With PBEsol on HSE06 geometries, we obtain for the Cu interstitial next to N replacing O (Cu_i–N_O) in α-quartz silica [P3_221, trigonal] (charge -1, spin 1/2, about C1 symmetry, nucleus: O with 2 Si at 1.61 to 1.62 Å, 3.11 Å from the atom with the most spin) (remark: this charge is never the stable one) an isotropic ¹⁷O hyperfine coupling a of -9.22 MHz, an axial ¹⁷O hyperfine coupling b (A∥ = a + 2b) of -0.90 MHz, a quadrupole coupling eQVzz/h of ¹⁷O of -5.38 MHz and a net spin on the atom (in its Voronoi cell) of 0.011 electrons.
With r2SCAN meta-GGA, we obtain for Ba on Zr's site in PbZrO3 [Pbam] (remark: this charge state isn't settled) a distance from the Ba atom to its nearest neighbour, O (charge +4) of 2.50 Å, a displacement of the Ba atom from the lattice site (charge +4) of 0.37 Å, a distance from the Ba atom to its nearest neighbour, O (charge +2) of 2.50 Å, a displacement of the Ba atom from the lattice site (charge +2) of 0.40 Å, a distance from the Ba atom to its nearest neighbour, O (charge 0) of 2.49 Å and a displacement of the Ba atom from the lattice site (charge 0) of 0.44 Å.
Calculations on interstitial Ru in amorphous LaAlO3 (charge state q = 0, lowest-energy site per supercell, averaged over supercells) with r2SCAN+rVV10 on r2SCAN geometries (remark: not checked against measurements; a learned potential made the glass) yield a solution energy (against bulk Ru) of 3.41 eV and a solution energy (against a free Ru atom) of -3.26 eV.
With HSE06 (relaxed in HSE06), we obtain for interstitial oxygen in amorphous InGaZnO4 (at a site where it rests at charge 0 as a peroxide ion, with O bonded to Ga at 1.95 Å, In at 2.29 Å, and O bonded to Ga at 1.90 Å, Zn at 1.97 Å) (remark: a learned potential made the glass; not checked against measurements, and a related check on crystals missed; one site in one model) an effective correlation energy U of -1.15 eV.
With r2SCAN meta-GGA, we obtain for orthorhombic ruthenium diboride (cell edges ordered a < c < b) a lattice constant a of 2.868 Å, a lattice constant b of 4.642 Å and a lattice constant c of 4.038 Å. When it is measured, a = 4.646, b = 2.866, c = 4.046 Å (orthorhombic, powder XRD, on the paper's own axes).
Calculations on an Al monovacancy next to Ge replacing Al (V_Al–Ge_Al) in alpha-alumina (charge -1, spin 1/2, about C1 symmetry, nucleus: O with 3 Al at 1.77 to 1.84 Å, 2.7 Å from the atom with the most spin) with PBEsol on HSE06 geometries yield an isotropic ¹⁷O hyperfine coupling a of -3.53 MHz, an axial ¹⁷O hyperfine coupling b (A∥ = a + 2b) of -7.66 MHz, a quadrupole coupling eQVzz/h of ¹⁷O of 3.36 MHz and a net spin on the atom (in its Voronoi cell) of 0.057 electrons.
Calculations on the conversion of NH3* and Cl* to NH2* and HCl* on the mixed Mo–N termination of β-Mo2N(001) with optB88-vdW//rev-vdW-DF2 (remark: not checked against measurements; the program warned about an electronic state) yield a reaction energy (each species adsorbed separately) of 1.75 eV.
With B3LYP-D4/C-PCM with no outer waters, we obtain for aqueous [Ni(C7H6N2)(H2O)5]²⁺ (octahedral, triplet, ligand bound by 1 ring N, protonated at ring N; ligand, in any protonation state: benzimidazole) a bond length from Ni to the ligand's ring N of 2.039 Å, a shortest bond length from Ni to water of 2.105 Å and a longest bond length from Ni to water of 2.112 Å.
Calculations on the reaction RhCp(CO)2* + O* → RhCp(CO)* + CO2* on Rh(211) with harmonic transition-state theory on r2SCAN+rVV10//rev-vdW-DF2 (remark: the same calculation in rev-vdW-DF2 missed its lab check on barriers; the saddle is only one stage's, and another may be higher; the barrier may be far too high, as the path may not begin at the reactant's lowest pose; DFT didn't follow the whole path; the slab's lower magnetic state isn't used) yield a log10 of the backward rate constant in s⁻¹ (300 °C, per site at unit coverages) of 1.7.
With r2SCAN meta-GGA, we obtain for F-43m GaAs containing 3.4×10²⁰ cm⁻³ of Be_Ga defects (1.56% of Ga sites) (periodic dopants in charge state q = 0, undoped lattice parameters from r2SCAN) a mean linear lattice strain if the cell were freed of -0.150 % and a linear lattice strain per dopant density of -4.38 Å³.
Calculations on the etch step (*Ge)(*GeH)2GeF + HF(g) + H2O(g) → (*Ge)(*GeH)GeF2 + *GeH2 + H2O(g) (HF breaking the Ge-Ge chain bond, with H2O as the proton's relay) on H-terminated Ge(110) (one H per surface Ge atom) (computational cell spanning 1.36 nm² in the surface plane) with transition-state theory on r2SCAN+rVV10 (remark: this method missed its lab check on barriers) yield a log10 of the rate constant of crossing the barrier in s⁻¹ (from the adsorbed state, 25 °C) of -23.3, a log10 of the rate constant of crossing the barrier in s⁻¹ (from the adsorbed state, 250 °C) of -8.3 and a log10 of the rate constant of crossing the barrier in s⁻¹ (from the adsorbed state, 600 °C) of -0.3.
With transition-state theory on rev-vdW-DF2//r2SCAN+rVV10, we obtain for MoO2Cl2 adsorbed on a full inhibitor layer of aniline (bound by aniline → C6H6N* + ½ H2; 2.0 per nm²) on Co(0001) (clean surface) (1.47 nm² periodic slab, gas held at 10 Pa) (remark: not checked against measurements; the inhibitors move aside, over an unknown barrier; with estimated vibrations) a log10 of the equilibrium fractional coverage by the intact molecule, ignoring reactions (400 °C) of -3.9.
Calculations on the elementary step CH2CHC(C)O* + O* → CHCHC(C)O* + OH* on Mo(321) with r2SCAN+rVV10//rev-vdW-DF2 (remark: the same calculation in rev-vdW-DF2 missed its lab check) yield an activation barrier from the separately adsorbed reactants of 1.27 eV.
Calculations on an O atom (bonded to 1 In and 3 Zn at 1.97 to 2.11 Å) in a-InZnO (In:Zn = 1:1) (quenched, defect-free, sample ID 2) with HSE06 on r2SCAN geometries (remark: such values missed their lab check; a learned potential made the glass) yield a quadrupole coupling C_Q of ¹⁷O of -4.53 MHz.
Calculations on N on Si's site in zinc-blende SiGe [F-43m] (an ordered alloy, net spin 1 μB at charge 0 and 0 μB at charge -1, in a metastable form at charge -1) with HSE06 hybrid DFT (remark: the same atoms are lower as another defect) yield a transition level above valence band (0/-1) of 0.87 eV and a transition level below conduction band (0/-1) of 0.22 eV.
Calculations on W-site Zn at the energy barrier top for 1/2[1-11] shear on (110) in cubic tungsten (W) [Im-3m, cubic] with r2SCAN meta-GGA (remark: not checked against measurements; the reference site may not be converged) yield a segregation energy (on the site nearest the fault plane, negative if bound) of -0.806 eV and a change in the fault energy per 1% of sites (estimated for a dilute random solution) of -36.8 mJ/m².